First-principles data

(010)-oriented SnBaS₂ surface (space group P2₁/c, no. 14), 18.0 Å thick by PBEsol → theoretical smallest direct gap 1.760 eV [experiment: bulk SnBaS2 (monoclinic, P21/c): band gap = 2.4 eV]
ZnHgS₂ (space group P3m1, no. 156) by HSE06@PBE → theoretical smallest direct gap 1.448 eV
(010)-oriented VTlO₃ surface (space group Pbcm, no. 57), 11.0 Å thick by PBEsol → theoretical smallest direct gap 2.713 eV
(10-10)-oriented hexagonal CdTe surface, 11.9 Å thick by HSE06@PBE → theoretical smallest direct gap 1.961 eV [experiment: CdTe (P63mc): band gap = 1.47 eV (film, UV-Vis absorption)]
(100)-oriented alpha-cristobalite SiO₂ surface (space group P4₁2₁2, no. 92), 5.0 Å thick by PBE → theoretical smallest direct gap 5.671 eV [experiment: bulk SiO2 (P42/mnm): optical gap = 8.75 eV (single crystal, 290 K, optical absorption threshold)]
B2 KCl (space group Pm-3m, no. 221) by PBEsol → theoretical smallest direct gap 5.246 eV [experiment: KCl (Fm-3m): band gap = 8.4 eV (direct)]
(11-20)-oriented InLiO₂ surface (space group R-3m, no. 166), 6.4 Å thick by PBE0@PBE → theoretical smallest direct gap 3.884 eV
Ge₂SSe (space group Pmc2₁, no. 26), nanosheet, 1 ML by HSE06@PBE → theoretical smallest direct gap 1.946 eV [experiment: bulk Ge2SSe (alloy, Pnma): smallest direct gap = 1.38 eV (polarised absorption and photoreflectance)]
(11-20)-oriented HgK₄P₂ surface (space group R-3m, no. 166), 5.6 Å thick by PBE → theoretical smallest direct gap 0.608 eV
W2Se3S (space group Cm), sheet, 2 layers by GLLB-SC → theoretical smallest direct gap 2.047 eV
(110)-oriented SnTiS₄ surface (space group Imma, no. 74), 5.1 Å thick by HSE06 → theoretical smallest direct gap 1.794 eV
BiSbTe₃ (space group C2/m, no. 12), nanosheet, 1 ML by HSE06 → theoretical smallest direct gap 1.372 eV
PtSnS₂Se₂ (space group Pm, no. 6), nanosheet, 2L by HSE06@PBE → theoretical smallest direct gap 1.748 eV
(11-20)-oriented BiNbLi₂O₆ surface (space group R-3, no. 148), 7.9 Å thick by PBEsol → theoretical smallest direct gap 0.882 eV
Al₆As₅P (space group P31m, no. 157) by HSE06 → theoretical smallest direct gap 2.552 eV
BN (space group P-6m2, no. 187), nanosheet, 4L by rev-vdW-DF2 → theoretical smallest direct gap 4.408 eV [experiment: BN (hexagonal (layered), P63/mmc): smallest direct gap = 6.42 eV (film, 300 K, photocurrent excitation spectroscopy)]
LiInAsCl (space group R3m) by SCAN → theoretical smallest direct gap 1.205 eV
(110)-oriented rock-salt SrS surface (space group Fm-3m, no. 225), 16.9 Å thick by HSE06@PBE → theoretical smallest direct gap 3.167 eV [experiment: bulk SrS (NaCl structure, Fm-3m): smallest direct gap = 4.83 eV (2 K, at X)]
H₂P₂ZrO₆ (space group P-3m1, no. 164) by HSE06 → theoretical smallest direct gap 6.075 eV
ZrTiO4 (space group Pmn21) by HSE03 → theoretical smallest direct gap 4.804 eV [experiment: ZrTiO4 (alloy, Pbcn): band gap = 3.65 eV (diffuse reflectance at room temperature)]
MgZnI4 (space group P2/m), sheet, 2 layers by HSE06@PBE → theoretical smallest direct gap 3.181 eV
Y₂Si₂O₇, thin (110)-oriented layer, roughly 11 Å in thickness, outermost O sites occupied by S by PBE → theoretical smallest direct gap 4.402 eV
(010)-oriented Al₂B₃P₅ surface (space group Cm, no. 8), 3.4 Å thick by HSE06@PBE → theoretical smallest direct gap 2.437 eV
α-SnSe (space group Pnma, no. 62), nanosheet, 2L by GLLB-SC → theoretical smallest direct gap 1.806 eV [experiment: bulk SnSe (orthorhombic (GeS-type, Pnma)): smallest direct gap = 1.07 eV (single crystal, 20 K, photoreflectance)]
rock-salt SrTe (space group Fm-3m, no. 225) by RPBE → theoretical smallest direct gap 2.571 eV [experiment: smallest direct gap = 3.6 eV (optical spectroscopy)]
GeSiO4 (space group P21/c) by HSE06@PBE → theoretical smallest direct gap 4.558 eV
(100)-oriented InCsSe₃ surface (space group P2₁/c, no. 14), 8.0 Å thick by r²SCAN+rVV10 → theoretical smallest direct gap 2.198 eV
(100)-oriented SnHfS₄ surface (space group P2₁, no. 4), 6.2 Å thick by RPBE → theoretical smallest direct gap 1.605 eV
ZnCd₂Te₃ (space group I-4m2, no. 119) by HSE06@PBE → theoretical smallest direct gap 1.384 eV
(100)-oriented BaSeO₃ surface (space group P2₁/m, no. 11), 8.9 Å thick by PBE0@PBE → theoretical smallest direct gap 6.102 eV
Ge3Si (space group R3m), (11-20) surface, 9.8 Å film, hydrogen-capped by HSE06@PBE → theoretical smallest direct gap 1.605 eV
γ-InSe by r²SCAN+D3(BJ) → theoretical smallest direct gap 0.694 eV [experiment: smallest direct gap = 1.35 eV (rhombohedral)]